First-principles data

## Ti3O (R-3c, #167)
HSE results
cell volume per atom: 13.4 Å3/atom
experimental value: Ti3O (P-31c): volume 13.72 Å³/atom (diffraction)

## rhombohedral BN, uniaxial [11-20] strain of -3%
rev-vdW-DF2 results
remark: without LO-TO splitting
highest phonon wavenumber at q = 0 (without LO–TO splitting): 1424 1/cm
experimental value: unstrained BN (rhombohedral, ABC stacking, R3m): highest zone-centre phonon 1366 cm⁻¹ (powder, Raman spectroscopy)

## Ta5Rh (P4/mmm, #123), -1% equibiaxial strain in (001)
GGA-PBEsol results
lowest zone-center optical phonon frequency (negative if imaginary): 75.58 1/cm

## CsIn4Cl5 (I4/m, #87)
HSE results
theoretical energy gap: 2.89 eV